W2B3 (Cmcm)
functional: DFT-PBEsol
mean density of states in a window of roughly ±0.2 eV centred on E_F: 0.385 states/eV per atom
shear modulus (VRH average): 163.3 GPa
Young's modulus E in the Hill approximation: 423.6 GPa
Poisson's ratio (Voigt–Reuss–Hill average): 0.297
longitudinal wave velocity of the polycrystalline aggregate: 6.293 km s⁻¹
polycrystalline shear wave velocity: 3.383 km s⁻¹

Li4SiGeS6 (P1)
functional: DFT-HSE06
remark: doubtful: it includes the strain energy of another functional's geometry
formation enthalpy: -1.1 eV atom⁻¹

FrCsMnF5 (Pmmm), on the lattice of FrRbMnF5
functional: DFT-PBEsol
remark: doubtful
harmonic mean of the directional hole effective masses: 2.097 m_e

pyrite-type MnTe2 (Pa-3)
functional: DFT-HSE06
largest atomic spin magnetic moment: 4.503 μ_B
measured: ordered moment = 5 μB (cubic, for Mn, 4.2 K)

NbCl4 (C2/m)
functional: r2SCAN+rVV10
atomic volume: 24 Å^3/atom
measured: volume = 24.57 Å³/atom (diffraction)

Zn2AlNO2 (Cmc2_1)
functional: WC
electron band mass: 0.25 m_e

W (Im-3m)
functional: PET-OMat-S (machine-learned potential)
atomic volume: 16 Å^3/atom
measured: volume = 15.85 Å³/atom (298 K, diffraction)

Mn4Fe4Co (I4/mmm)
functional: DFT-PBEsol
formation enthalpy: 0.1 eV atom⁻¹

PtRhNiAl3 (Pmmm)
functional: DFT-HSE06
calculated band gap: 0.0 eV

Ni3Co (P6_3/mmc), +2.4% biaxial strain in the (0001) plane
functional: PBEsol+DMFT
maximum long-time d-shell magnetic moment in the paramagnetic phase: 1.301 μ_B
largest instantaneous d-shell moment m_inst: 1.763 μ_B
quasiparticle mass renormalisation: 2.598

EuCd2 (Imma)
functional: PBEsol+U
mean density of states in a window of roughly ±0.4 eV centred on E_F: 0.603 states/eV per atom
spin polarisation in the vicinity of the Fermi level: 2.27 %
largest atomic spin magnetic moment: 6.760 μ_B

PdNi3B2 (Fmm2)
functional: MACE-MPA-0 (machine-learned potential)
formation enthalpy: -0.2 eV atom⁻¹

CaAgSb (Pnma), +0.5% biaxial strain in the (001) plane
functional: MVS
optical transition energy (median): 3.328 eV

CdZn4S2Se3 (R3m), +1.2% biaxial strain in the (0001) plane
functional: optPBE-vdW
electron band mass: 0.11 m_e

Mg2RhCuO6 (R3)
functional: v2-sregTM
remark: doubtful: the average over energy may be far from the value at the Fermi level itself, and can even change the other way
mean density of states in a window of roughly ±0.2 eV centred on E_F: 0.577 states/eV per atom

Ti3Ga4 (Immm), +2% uniaxial strain along [100]
functional: vdW-DF2
mean density of states in a window of roughly ±0.2 eV centred on E_F: 0.567 states/eV per atom